Simulation summary

DFT-LDA gives tetragonal Al3PAs2 in #119 (uniaxially strained by +2.25% along [100]) (remark: without LO-TO splitting) a highest phonon wavenumber at q = 0 (without LO–TO splitting) of 420 1/cm.

revPBE predicts that L10 NiFe in P4/mmm (-0.75% uniaxial strain along [001]) has a N(E) within ~0.2 eV of EF of 0.629 states/eV per atom, a mean carrier speed at the Fermi energy of 4.595 10⁵ m/s, a spin polarisation in the vicinity of the Fermi level of -46.32 % and a largest local spin magnetic moment μ_spin of 2.660 μ_B. Experiment gives unstrained NiFe (alloy, Fm-3m) an ordered moment of 2.6 μB (for Fe, neutron diffuse scattering).

GW (G0W0@PBE) predicts that rhombohedral KBiTe2 in #166 has a calculated minimum direct band gap of 1.797 eV.

rev-vdW-DF2 gives orthorhombic Bi2Se3 in #62 (-4.5% equibiaxial strain in (010)) a calculated minimum direct band gap of 0.554 eV. Experiment gives unstrained Bi2Se3 (tetradymite, R-3m) a band gap of 0.27 eV (298 K).

GGA-PBEsol gives a sheet of WMoS4 a frequency of the lowest Γ-point optical mode (negative values denote imaginary frequencies) of 145.0 1/cm.

GGA-PBE gives tetragonal ordered Al0.5In0.5N in #129 a mass density of 6.417 g/cm^3, an average distance from each atom to its closest neighbor of 2.050 Å, a cell length a of 3.154 Å, a length of lattice vector c of 8.836 Å and an avg. NN distance at the Al site (6 neighbors) of 2.160 Å.

SevenNet-0 (machine-learned potential) gives tetragonal InLiO in #123 an atomic volume of 13.9 Å³/atom.

r2SCAN+rVV10 predicts that monoclinic TaSnPt2S8 in #10 (lattice fixed to that of TaSnPt2Se8) has a N(E) within ~0.4 eV of EF of 0.479 states/eV per atom.